β-cristobalite SiO₂ [Fd3̄m], -1% biaxial strain in the (111) plane; non-SCC DFTB (tight binding); average volume per atom: 16 Å³/atom [experiment: unstrained SiO2 (Fd-3m): volume 15.04 Å³/atom (diffraction)]
Cr₃RuCN₃ [P3m1]; DFT-PBEsol; average volume per atom: 8 Å³/atom